{"formula": "trigonal Mg2In2Se5", "sg": "P-3m1", "xc": "r2SCAN+rVV10", "phonon mean free path at 50% cumulative lattice thermal conductivity at 300 K (BTE, r2SCAN) [nm]": 31.2, "r2SCAN BTE 4ph share of heat-carrying phonon scattering at T = 300 K [%]": 14.0}
{"formula": "rock-salt niobium monocarbide", "sg": "Fm-3m", "xc": "r2SCAN meta-GGA", "current spin polarisation (positive for majority spin) [%]": 0.00, "lowest plasma frequency ω_p along any direction [eV]": 7.71, "plasma frequency maximized over polarization directions [eV]": 7.71, "electron mean free path–resistivity product λρ_0 [10⁻¹⁶ Ω m²]": 7.1, "ρλ along the best axis [10⁻¹⁶ Ω m²]": 7.1, "resistivity × electron MFP, worst axis [10⁻¹⁶ Ω m²]": 7.1}
{"formula": "delta′-dititanium nitride", "xc": "r2SCAN meta-GGA", "r2SCAN λ⟨ω²⟩ with spin-orbit correction where applied [meV²]": 457, "ω_log (r2SCAN, with any SOC correction) [meV]": 26.5}
{"formula": "tetragonal Cu3GeS4", "sg": "I-42m", "xc": "r2SCAN meta-GGA", "atomic volume [Å³/atom]": 18.0, "experiment": "Cu3GeS4 (C2/c): volume 28.57 Å³/atom (296 K, diffraction)"}